Calculated properties

formula & symmetry & system & theory & remark & result & observed \\
\hline
Sn4CuAu3 & P-3m1 & -2% biaxial strain in the (0001) plane & DFT (PBE) & - & lattice constant a 4.272 Å; lattice parameter c 11.17 Å; ρ 10.63 g/cc; ⟨d$_{NN}$⟩ 2.758 Å; shortest bond length from Sn to its first coordination sphere 2.751 Å; maximum first-shell Sn–neighbour separation r$_{max}$ 2.874 Å & - \\
Li$_2$SrTaNbO$_7$ & Cmmm & - & DFT (PBEsol) & - & calculated direct band gap 1.804 eV & - \\
Ni$_3$Ag$_4$ & I4/mmm & - & DFT (PBEsol) & doubtful & net magnetic moment μ 0.14 μB/atom & - \\
LiPbVF$_6$ & P-31c & - & DFT (r2SCAN) & - & largest local magnetic moment (spin contribution) 1.850 μB & - \\
MoFeIn & I4mm & - & RPBE & - & net magnetic moment μ 0.52 μB/atom & - \\
CoNi$_4$Si$_{10}$ & I4/mmm & -2% biaxial strain in the (001) plane & DFT (PBE) & - & N(E) within ~0.4 eV of E$_F$ 0.245 states/eV per atom; elastic strain energy 4.181 meV/atom; average in-plane normal stress (+ tensile, − compressive) -2.761 GPa & - \\
MoCrS6 & Fm-3m & - & DFT-LDA & - & N(E) within ~0.2 eV of E$_F$ 0.886 states/eV per atom; spin polarization around the Fermi energy 16.76 %; largest local magnetic moment (spin contribution) 0.894 μB & - \\
ordered In$_{0.5}$Ga$_{0.5}$As & P3m1 & -1.6% biaxial strain in the (0001) plane & MACE-MPA-0 (machine-learned potential) & - & volume 26.2 Å^3/atom & - \\
MgSc$_4$CdAl$_2$ & R-3m & -3% biaxial strain in the (10-10) plane & DFT-LDA & - & N(E) within ~0.2 eV of E$_F$ 0.735 states/eV per atom; elastic strain energy 20.18 meV/atom; average in-plane normal stress (+ tensile, − compressive) -5.432 GPa & - \\
RbCuO & I4/mmm & started as I4/mmm & DFT (PBEsol) & - & calculated electronic band gap 1.15 eV & - \\
AlSn & P-6m2 & -4.5% uniaxial strain along [0001] & DFT (PBE) & - & ⟨ε$_⊥$⟩ 1.203 % & - \\
ordered ZnS$_{0.5}$Te$_{0.5}$ & R3m & -0.8% biaxial strain in the (0001) plane & DFT (PBEsol) & without LO-TO splitting & highest phonon wavenumber at q = 0 (without LO–TO splitting) 299 cm^-1 & - \\
MgCd$_3$Zn$_3$O$_7$ & Cm & +1.6% uniaxial strain along [001] & DFT (PBE) & - & calculated direct band gap 0.315 eV & - \\
In$_2$GaSb$_3$ & Imm2 & - & optB88-vdW & - & Debye temperature (elastic) 198.9 K & - \\
ZrVCN & P4/mmm & - & DFT (PBEsol) & doubtful & elastic constant C$_{13}$ 114.6 GPa; elastic constant C$_{33}$ 675.2 GPa; elastic constant C$_{44}$ 163.6 GPa; isotropic Poisson ratio (VRH) 0.231; polycrystalline P-wave velocity 8.732 km/s; polycrystalline transverse sound velocity 5.165 km/s & - \\
In3PAs2 & I-4m2 & - & hybrid DFT (HSE06) & - & calculated electronic band gap 0.70 eV & In3PAs2 (alloy, F-43m): band gap = 0.7 eV (0 K, transmission edge and photoluminescence) \\
TiVO$_4$ & Cm & +2.4% biaxial strain in the (010) plane & DFT (PBE) & - & lattice constant a 12.41 Å; cell length b 3.681 Å; lattice parameter c 6.696 Å; ρ 3.689 g/cc; ⟨d$_{NN}$⟩ 1.832 Å; shortest bond length from V to its first coordination sphere 1.706 Å & - \\
YLiSi & P-62m & - & DFT (PBEsol) & - & lattice constant a 6.938 Å; lattice parameter c 4.206 Å; ρ 3.521 g/cc; ⟨d$_{NN}$⟩ 2.767 Å; shortest bond length from Si to its first coordination sphere 2.649 Å; maximum first-shell Si–neighbour separation r$_{max}$ 2.971 Å & a = 7.023, c = 4.212 Å (Fe2P type) \\
GeSi$_2$ & I-4m2 & +2% uniaxial strain along [001], other dimensions held & GLLB-SC & - & direction-averaged hole mass m$_h$ (harmonic mean) 0.175 m_e & - \\
Ag2ZnSnS4 & I-42m & - & DFT (PBE) & - & calculated direct band gap 0.184 eV & - \\
K$_2$NiSn$_2$O$_6$ & C222$_1$ & - & DFT (r2SCAN) & - & largest local magnetic moment (spin contribution) 1.650 μB & - \\
LaGd3O6 & Pm & - & PBE+U & - & direction-averaged hole mass m$_h$ (harmonic mean) 1.051 m_e; largest local magnetic moment (spin contribution) 6.842 μB & - \\
Ga$_2$Al$_2$P$_3$As & Amm2 & +5.4% shear strain between [001] and [010] & SCAN & - & direction-averaged hole mass m$_h$ (harmonic mean) 0.290 m_e; elastic strain energy 12.77 meV/atom; stress in shear 3.573 GPa & - \\
CoNiAl$_2$ & P4/mmm & - & DFT (PBEsol) & - & N(E) within ~0.2 eV of E$_F$ 0.634 states/eV per atom; average v$_F$ 3.777 10⁵ m/s; spin polarization around the Fermi energy -6.27 %; largest local magnetic moment (spin contribution) 0.379 μB & - \\